Compound & Space group & System & expt. & Functional & Result \\
\hline
LaSc$_{5}$O$_{9}$ & Cm & - & - & r2SCAN meta-GGA & shortest La–X distance (X in the first shell) 2.279 Å; longest La bond length in the first coordination shell 2.571 Å \\
Ga2TeSe & R3m & +3% biaxial strain in the (0001) plane, other dimensions held & GaTe0.5Se0.5 (alloy, monoclinic, C2/m): band gap = 1.8 eV (nanostructure, photoluminescence) & HSE03 & calculated minimum direct energy gap 0.860 eV \\